First-principles data

rhombohedral perovskite lanthanum aluminate by evGW0 from r2SCAN => lowest direct quasiparticle bandgap at the evGW₀ level 6.54 eV; vs observed: band gap 5.6 eV (single crystal, optical measurement)
Sr2FeUO6 (P2_1/c, #14) by r2SCAN+U => crystal density 6.68 g/cc, decomposition energy (negative if stable) 45 meV/atom